First-principles data

rhombohedral SnZn2GeO6 (R3) by HSE06@PBE -> calculated energy gap 2.94 eV
monoclinic VW3Si8 (P2/m) by PET-OMAD-S (machine-learned potential) -> GH 161.6 GPa, E_VRH 384.3 GPa, Poisson's ratio from the Hill-averaged bulk and shear moduli 0.189, vL (polycrystal) 6.965 km/s, transverse elastic wave velocity in the polycrystal 4.313 km/s, θD from elastic constants 599.5 K
hexagonal Co5Y (P6/mmm) by DFT-PBE -> mean density of states in a window of roughly ±0.2 eV centred on EF 1.592 states/eV per atom, spin polarisation in the vicinity of the Fermi level -79.36 %, maximum site-projected spin moment 1.527 μ_B [experiment: ordered moment 1.77 μB (for Co, polarized neutron diffraction)]
cubic NbBaO3, uniaxial [110] strain of +1.5% by DFT-r2SCAN -> mean density of states in a window of roughly ±0.2 eV centred on EF 0.253 states/eV per atom, strain-induced change in total energy 2.231 meV per atom, uniaxial stress σ (positive in tension) 3.450 GPa
monoclinic AgInO (C2/m) by DFT-PBEsol -> volume 17.9 Å^3/atom
orthorhombic GeSnSe2 (Pma2) by rev-vdW-DF2 -> ΔEf -0.34 eV per atom
tetragonal Zn4TeSe2S (P-42m) by DFT-HSE06 -> calculated energy gap 1.85 eV
orthorhombic silicon(IV) oxide (SiO2) (C2221), biaxially strained by -4.5% in the (100) plane, cell otherwise fixed by PBEsol+D3 -> calculated energy gap 5.75 eV [experiment: unstrained SiO2 (amorphous, fused silica): band gap 9.0 eV (298 K)]